DFT results

Within MACE-MPA-0 (machine-learned potential), Cu4Pb4TeSSe4 (space group No. 2) (ε_biax = -2.4% in the (100) plane) is found to have a cell volume per atom of 24.1 Å³ per atom.
Within MACE-MPA-0+D3(BJ) (machine-learned potential), La2CCl2 (space group No. 164) is found to have a cell volume per atom of 25.3 Å³ per atom.
Al3Cu3Ir (space group No. 160) was studied in SevenNet-l3i5 (machine-learned potential) (remark: without LO-TO splitting), where its highest phonon wavenumber at q = 0 (without LO–TO splitting) equals 402 cm-1.
C8H6Se2 (space group P21/c) was studied in MGGAC (remark: doubtful), where its electron band mass equals 2.53 m0.
CuPt4Ti (space group No. 216) was studied in r2SCAN, where its formation energy equals -0.27 eV atom⁻¹.
double perovskite NbCoSr2O6 (space group No. 225) was studied in LDA (remark: doubtful: it includes the strain energy of another functional's geometry), where its formation energy equals -2.95 eV atom⁻¹.
Within r2SCAN, Zr4TiRuN6 (space group Amm2) is found to have a cell volume per atom of 11.6 Å³ per atom.
Hg3SeTe2 (space group No. 119) (under 2 GPa) was studied in r2SCAN (remark: without LO-TO splitting), where its highest phonon wavenumber at q = 0 (without LO–TO splitting) equals 157 cm-1.
FeAg2CuO4 (space group P2/m) (+4.5% shear strain between [010] and [001]) was studied in PET-OMat-S (machine-learned potential) (remark: doubtful: it relaxed to a cell whose proportions differ from the given one's by over 8%), where its strain energy Es equals 1.398 meV/atom and its shear stress σs equals 0.866 GPa.
In experiments on C10H8Br2Cl2N2Pd (P-1) at ambient pressure, the volume is 14.00 Å³/atom (150 K, diffraction). C10H8Br2Cl2N2Pd (space group No. 2) (under 2 GPa) was studied in HSE06+D3(BJ), where its cell volume per atom equals 11.9 Å³ per atom.
Within r2SCAN, NiIn2Co5 (space group No. 160) (ε_biax = -1% in the (10-10) plane) is found to have a cell volume per atom of 13.6 Å³ per atom.
CrCu2GeSe4 (space group No. 121) (cell parameters taken from Cu2CrSiSe4) was studied in r2SCAN, where its net magnetization equals 0.50 μ_B/atom.